Benchmark for NaBaAlF6 (Pna21)

Volume
- calculated, r2SCAN: 13.82 Å³/atom
- experiment: 13.93 Å³/atom (diffraction)